γ-Si3N4 (+1% equibiaxial strain in (001), other strain components zero) was studied in DFT (PBE), where its static dielectric constant equals 13.2. As measured, unstrained Si3N4 (phase not stated) has a static permittivity of 7 (microwave).
Within DFT (PBEsol), In3GaN4 (space group Pm) (remark: doubtful: it relaxed to a cell whose proportions differ from the given one's by over 8%) is found to have a volume of 14.4 Å³ per atom.
K3NaCr2O8 (space group P-3m1) (at 1.5 GPa) was studied in DFT (PBE) (remark: without LO-TO splitting), where its highest zone-center phonon frequency equals 968 cm⁻¹. In experiments on K3NaCr2O8 (P-3m1) at ambient pressure, the highest zone-centre phonon is 943.5 cm⁻¹ (powder, 297 K, infrared absorption).
Within DFT (PBEsol), MgCdHf2O6 (space group R3) is found to have a lattice constant a of 5.402 Å, a lattice constant c of 14.35 Å, a density of 8.098 g/cm³, a mean distance to the nearest neighbour of 2.054 Å, a shortest distance from Hf to its first shell of neighbours of 2.026 Å and a longest distance from Hf to its first shell of neighbours of 2.145 Å.
Ba2MnFeO6 (space group P4/mmm) was studied in DFT (PBEsol), where its net magnetic moment equals 0.69 μB per atom.
Cd2MgTe3 (space group I-4m2) was studied in DFT (PBEsol), where its density equals 5.151 g/cm³, its mean distance to the nearest neighbour equals 2.799 Å, its lattice constant a equals 4.593 Å, its lattice constant c equals 19.31 Å and its mean distance from the Te site to its 4 nearest neighbours equals 2.804 Å.
palmierite-type Sr3V2O8 was studied in PET-MAD-S 1.6 (machine-learned potential), where its volume equals 14.0 Å³ per atom. In experiments on it, the volume is 14.10 Å³/atom (diffraction).
Au2In (space group I4/mmm) (at the lattice parameters of Au2Al) was studied in DFT (PBEsol) (remark: without LO-TO splitting), where its highest zone-center phonon frequency equals 174 cm⁻¹.
MgZn3O4 (space group Amm2) was studied in GW (G0W0@PBEsol), where its calculated band gap equals 2.50 eV. Experiment gives Mg0.25Zn0.75O (alloy, wurtzite, P63mc) a band gap of 3.8 eV (film, 300 K, optical absorption).
Within DFT (PBEsol), GaInN2 (space group P-6m2) (remark: doubtful) is found to have a density of states within about 0.2 eV of the Fermi level of 0.008 states/eV per atom.
Nb2CSi (space group Pmmn) was studied in PET-OMat-S (machine-learned potential), where its volume equals 14.4 Å³ per atom.
Within MACE-MPA-0 (machine-learned potential), LaSO (space group Cmce) (under uniaxial strain of -1.5% in the [100] direction) (remark: without LO-TO splitting) is found to have a highest zone-center phonon frequency of 469 cm⁻¹. Experimentally, unstrained LaSO (Cmce) has a highest zone-centre phonon of 498 cm⁻¹ (powder, Raman).